First-principles data

Crystal; Symmetry; Case; Theory; Remark; Result; lab value
hexagonal NiFe; P-6m2, no. 187; +1.5% shear strain between [1-100] and [0001]; TPSS; -; "near-Fermi-level density of states (DOS, window half-width ≈ 0.2 eV) 0.831 states/eV per atom; Fermi-surface average of v_F 3.403 10⁵ m/s; spin polarisation in the vicinity of the Fermi level -55.22 %; maximum site-projected spin moment 2.456 μ_B"; unstrained NiFe (alloy, Fm-3m): ordered moment = 2.6 μB (for Fe, neutron diffuse scattering)
orthorhombic ordered Hf0.8Ti0.2B; Immm, no. 71; -; PBEsol; -; near-Fermi-level density of states (DOS, window half-width ≈ 0.2 eV) 0.555 states/eV per atom; -
orthorhombic Hf2TiNbN4; Pmmm, no. 47; -1% biaxial strain in the (100) plane; RPBE; -; near-Fermi-level density of states (DOS, window half-width ≈ 0.2 eV) 0.376 states/eV per atom; -
CdBe2Ge2; P4/nmm; -; r2SCAN+D3(BJ); doubtful; near-Fermi-level density of states (DOS, window half-width ≈ 0.2 eV) 0.161 states/eV per atom; -
tetragonal MnCo2Pt3Ni2; P4mm, no. 99; -; RPBE; -; "near-Fermi-level density of states (DOS, window half-width ≈ 0.2 eV) 1.289 states/eV per atom; spin polarisation in the vicinity of the Fermi level -58.15 %; maximum site-projected spin moment 3.502 μ_B"; -
orthorhombic ordered Hf0.5Ti0.5Si2; Amm2, no. 38; -; PBE; -; near-Fermi-level density of states (DOS, window half-width ≈ 0.2 eV) 0.238 states/eV per atom; -
monoclinic AgIn; C2/m, no. 12; -1.2% biaxial strain in the (001) plane; r2SCAN; -; "near-Fermi-level density of states (DOS, window half-width ≈ 0.2 eV) 0.295 states/eV per atom; Fermi-surface average of v_F 12.80 10⁵ m/s; E(ε) − E(0) 2.079 meV/atom; half-trace of the in-plane stress tensor (compression negative) -1.394 GPa"; -
tetragonal Nd2ZnO4; I4/mmm, no. 139; -; PBEsol; -; "near-Fermi-level density of states (DOS, window half-width ≈ 0.2 eV) 1.524 states/eV per atom; spin polarisation in the vicinity of the Fermi level 99.82 %; maximum site-projected spin moment 2.820 μ_B"; -
cubic Ti3Sb; Pm-3n, no. 223; -1.6% uniaxial strain along [001]; PBE; -; "near-Fermi-level density of states (DOS, window half-width ≈ 0.2 eV) 1.690 states/eV per atom; E(ε) − E(0) 2.284 meV/atom; uniaxial normal stress (compression negative) -2.575 GPa"; -
TaWSe4; P-6m2; +1% uniaxial strain along [11-20]; LDA; -; near-Fermi-level density of states (DOS, window half-width ≈ 0.2 eV) 0.440 states/eV per atom; -
orthorhombic TaVWN3; Amm2, no. 38; +2.4% uniaxial strain along [001]; TPSS; -; near-Fermi-level density of states (DOS, window half-width ≈ 0.2 eV) 0.444 states/eV per atom; -
AgCrSeTe; R3m; -; r2SCAN; -; "near-Fermi-level density of states (DOS, window half-width ≈ 0.2 eV) 0.428 states/eV per atom; Fermi-surface average of v_F 4.018 10⁵ m/s; spin polarisation in the vicinity of the Fermi level 91.50 %; maximum site-projected spin moment 3.434 μ_B"; -
Co4Ni3Cu; Pmmm; +3% uniaxial strain along [010]; optB86b-vdW; -; "near-Fermi-level density of states (DOS, window half-width ≈ 0.2 eV) 1.130 states/eV per atom; spin polarisation in the vicinity of the Fermi level -71.57 %; maximum site-projected spin moment 1.648 μ_B"; -
rhombohedral LuYHg6; R-3m, no. 166; -; rVV10; -; near-Fermi-level density of states (DOS, window half-width ≈ 0.2 eV) 0.386 states/eV per atom; -
bcc indium metal; -; -; PBE; -; "near-Fermi-level density of states (DOS, window half-width ≈ 0.2 eV) 0.495 states/eV per atom; single-crystal elastic constant C11 35.31 GPa; single-crystal elastic constant C12 36.81 GPa; single-crystal elastic constant C44 8.96 GPa"; -
cubic ordered Mg0.75Cd0.25; Pm-3m, no. 221; +0.8% uniaxial strain along [001]; PBEsol; -; "near-Fermi-level density of states (DOS, window half-width ≈ 0.2 eV) 0.408 states/eV per atom; Fermi-surface average of v_F 10.34 10⁵ m/s; E(ε) − E(0) 0.283 meV/atom; uniaxial normal stress (compression negative) 0.392 GPa"; -